PET-OMAD-S (machine-learned potential) gives Zr3WN6 [Cmc21] a bulk modulus of 186 GPa.
r²SCAN gives V2MoO6 [P-31m] (on the lattice of Ta2MoO6) (remark: doubtful) a largest spin moment on one atom of 1.424 μB.
r²SCAN gives Hf4CN3 [Cmmm] a density of 13.60 g/cm³, a mean distance to the nearest neighbour of 2.260 Å, a lattice constant a of 6.430 Å, a lattice constant b of 9.083 Å, a lattice constant c of 3.212 Å and a mean distance from the Hf site to its 6 nearest neighbours of 2.272 Å.
HSE06 gives CaGa2Se2Te2 [Cccm] (biaxial ε∥ = +1.2%, (001) plane) a volume of 29.4 Å³ per atom.
r²SCAN gives Y4AuAsSe2 [P2/m] ([010] axis strained uniaxially by -1.6%) a density of states within about 0.2 eV of the Fermi level of 0.518 states/eV per atom, an energy relative to the unstrained cell of 1.834 meV/atom and a uniaxial stress, positive in tension of -1.455 GPa.
OFR2 gives In4GaSb5 [I-4] (remark: doubtful: it includes the strain energy of another functional's geometry) a formation energy of -0.18 eV per atom.
r²SCAN gives Ru5Ni4 [I4/mmm] a volume of 12.3 Å³ per atom.
WC predicts that LaMnIn5 [P4/mmm] (biaxial ε∥ = +1%, (100) plane) has a density of states within about 0.2 eV of the Fermi level of 0.630 states/eV per atom, a spin polarisation near the Fermi level of -28.08 % and a largest spin moment on one atom of 3.017 μB.
GGA-PBEsol predicts that ordered Ba0.5Sr0.5O [P-6m2] ([11-20] axis strained uniaxially by -1%) has a volume of 18.1 Å³ per atom.
PET-MAD-S 1.6 (machine-learned potential) gives Mg5Ag6Cd [Immm] a formation energy of -0.20 eV per atom.
GGA-PBEsol gives KGeBi [P63mc] a formation energy of -0.17 eV per atom.
HISS gives CoSi [P213] (in the VSi lattice) a calculated band gap of 0.00 eV.
r²SCAN gives PbZnSe2 [R-3m] (at 1.5 gigapascals) a volume of 23.2 Å³ per atom.
r²SCAN predicts that TaCu5 [C2/m] has a density of 10.91 g/cm³, a mean distance to the nearest neighbour of 2.526 Å, a lattice constant a of 8.770 Å, a lattice constant b of 2.676 Å, a lattice constant c of 7.053 Å and a β of the conventional cell of 113.5 °.
r²SCAN predicts that CdHgSSe [P3m1] (biaxial ε∥ = -2.4%, (0001) plane) has a calculated band gap of 0.16 eV.
When Co0.25Pt0.75 (alloy, disordered fcc, Fm-3m) is measured, the magnetic anisotropy constant is 0.25 MJ/m³ (perpendicular anisotropy energy, (111)-textured 200 Å-class film grown at 200 °C on Pt underlayer). When unstrained CoPt3 (Cu3Au type, Pm-3m) is measured, the ordered moment is 1.64 μB (for Co, atomically ordered). WC predicts that CoPt3 [Pm-3m] ([001] axis strained uniaxially by +0.5%) has a density of states within about 0.2 eV of the Fermi level of 1.382 states/eV per atom, a mean Fermi velocity of 3.324 10⁵ m/s, a spin polarisation near the Fermi level of -39.70 %, a largest spin moment on one atom of 1.876 μB, a magnetocrystalline anisotropy (positive for an easy axis) of 0.024 meV/atom and a magnetocrystalline anisotropy per volume (positive for an easy axis) of 0.271 MJ/m³.
Measurements on C2H12B2N2 (P21/c) find a volume of 7.55 Å³/atom (100 K, diffraction). HSE06+D3 gives C2H12B2N2 [P21/c] (remark: doubtful: two programs disagree under rVV10) a volume of 7.2 Å³ per atom.
rVV10 predicts that C2F3N [P21/c] (at 1.5 gigapascals) (remark: doubtful: the cell isn't fully relaxed) has a calculated band gap of 6.49 eV.
HSE06 predicts that Mg2ZnS2Se [Cmc21] has a calculated band gap of 3.85 eV.
GFN1-xTB (tight binding) predicts that ordered Ge0.9Si0.1 [I-4] has a lowest optical phonon at the zone centre (negative if imaginary) of 78.49 cm⁻¹.
r²SCAN predicts that Sr4In3AuN4 [I4mm] (biaxial ε∥ = +1.5%, (001) plane) has a volume of 20.6 Å³ per atom.
Stillinger-Weber (force field) gives Zn5HgS6 [P1] (remark: doubtful: it relaxed to a cell whose proportions differ from the given one's by over 8%) a lowest optical phonon at the zone centre (negative if imaginary) of 67.77 cm⁻¹.
optB88-vdW predicts that SrPdCu4 [P-6m2] has a calculated band gap of 0.00 eV.
rMS-RPBEl gives NbPdAg [I4mm] (in the ZrPdAg lattice) (remark: doubtful: the average over energy may be far from the value at the Fermi level itself, and can even change the other way) a density of states within about 0.2 eV of the Fermi level of 0.624 states/eV per atom.
HSE06 predicts that SnAl2GeP4 [Fmm2] has a calculated band gap of 0.00 eV.
Experiment gives PbS (Fm-3m) a volume of 25.86 Å³/atom (120 K, diffraction). GGA-PBEsol predicts that PbS [I4/mmm] has a volume of 25.6 Å³ per atom.
GGA-PBEsol gives V2Ni [I4/mcm] a density of states within about 0.2 eV of the Fermi level of 1.150 states/eV per atom.
r²SCAN gives MoPt5Cu4 [P4/mmm] a density of states within about 0.2 eV of the Fermi level of 0.696 states/eV per atom.
GGA-PBEsol gives BeAl2SiN4 [I-42m] (remark: doubtful) a hole mass (harmonic mean over directions) of 0.714 m_e.
r2SCAN+rVV10 gives HMnOI [Pmc21] (biaxial ε∥ = -3%, (010) plane) a net magnetic moment of 0.00 μB per atom.
MACE-MPA-0 (machine-learned potential) gives B1 TiO a shear modulus (Hill average) of 70.86 GPa, a Young's modulus (Hill average) of 191.8 GPa, an energy relative to the P-62m structure of 13.93 meV/atom and a Poisson's ratio (Hill average) of 0.353.
r2SCAN+D3(BJ)-ATM predicts that WReS2Te2 [Cm] (at 6 GPa) has a density of states within about 0.4 eV of the Fermi level of 0.185 states/eV per atom.